Task: estimate the DFT-LDA result for SrCa2AsBr3 (P4/mmm).
Answer: polycrystalline shear wave velocity 2.507 km/s and elastic-constant Debye temperature TD 268.8 K

Q: What does r2SCAN meta-GGA give for ordered Sn0.25Ge0.625Si0.125 (P3m1, no. 156)?
A: The unit-cell parameter a is 4.145 Å and the unit-cell edge length c is 13.67 Å.

Task: estimate the r2SCAN meta-GGA result for Al18AuPd11 (P31m, no. 157).
Answer: N(E) within ~0.4 eV of EF 0.216 states/eV per atom

Q: What does vdW-DF-C09 give for Ba4CsI12Rb3 (Pm, no. 6) (remark: doubtful: it includes the strain energy of another functional's geometry)?
A: The energy of mixing ΔE_mix (reference states: CsBaI3 and RbBaI3, both in space group Pnma) is 0.429 meV atom⁻¹.

Q: What does r2SCAN meta-GGA give for the (110) surface of Pb2SeTe (P4mm) (6.3 Å film)?
A: The calculated smallest direct gap is 1.368 eV.
In experiments on bulk PbSe0.5Te0.5 (alloy, Fm-3m), the band gap is 0.3 eV (300 K, optical gap).

Q: What does GGA-PBEsol give for the (11-20) facet of ordered Sn0.25Si0.75C (P3m1, no. 156) (film thickness 6.4 Å)?
A: The E_vac − E_VBM is 5.32 eV.

Task: estimate the revPBE result for Ni(Co) in a sheet of CoNbTe2 (1/8 substitution) (remark: doubtful: it includes the strain energy of another functional's geometry).
Answer: ΔE_sub -0.37 eV

Task: estimate the optB88-vdW result for NbRu3Ti2 (Cmmm, no. 65) (remark: doubtful).
Answer: N(E) within ~0.4 eV of EF 0.641 states/eV per atom